{"compound": "MgMn2O8", "space_group": "P-3m1", "system": "sheet, 1 layer", "method": "HSE06+D3", "calculated smallest direct gap [eV]": 3.156, "hole mass (harmonic mean over directions) [m_e]": 1.821}
{"compound": "ZnAlSbTe(11-20) surface", "space_group": "R3m", "system": "t_film = 8.7 Å", "method": "LDA", "calculated smallest direct gap [eV]": 1.672}
{"compound": "Pb5SSe2Te2", "space_group": "Immm", "system": "(100) surface, 8.8 Å film", "method": "HSE06", "calculated smallest direct gap [eV]": 1.103}
{"compound": "BeGeN2", "space_group": "Pna21", "system": "(010) surface, 14.8 Å film", "method": "HSE06", "calculated smallest direct gap [eV]": 4.027, "experiment": "bulk BeGeN2 (Pmc21): band gap = 4.9 eV (powder, diffuse reflectance)"}
{"compound": "GaAl3P2Sb2(010) surface", "space_group": "Cm", "system": "t_film = 8.2 Å", "method": "AM05", "calculated smallest direct gap [eV]": 1.254}
{"compound": "Ba2Zn2O2SeTe", "space_group": "P3m1", "method": "HISS+SOC", "calculated smallest direct gap [eV]": 1.953}
{"compound": "Cu2CrSe4", "space_group": "I-42m", "system": "sheet, 3 layers", "method": "HISS", "calculated smallest direct gap [eV]": 1.295}
{"compound": "Fr2NiCl6", "space_group": "Fm-3m", "system": "(110) surface, 7.3 Å film", "method": "HISS+SOC", "calculated smallest direct gap [eV]": 2.712}
{"compound": "TlHF2", "system": "(100) film, about 9 Å thick (on the ordered crystal's own axes)", "method": "LDA", "calculated smallest direct gap [eV]": 3.497}
{"compound": "Rb2GeClBr3", "space_group": "Immm", "method": "HSE06", "calculated smallest direct gap [eV]": 1.821}
{"compound": "SrCa2Te3", "space_group": "Immm", "system": "(010) surface, 6.4 Å film", "method": "HSE03", "calculated smallest direct gap [eV]": 2.651}
{"compound": "InAlTe3", "space_group": "P21/c", "system": "(010) surface, 4.1 Å film", "method": "HSE12+SOC", "calculated smallest direct gap [eV]": 2.684}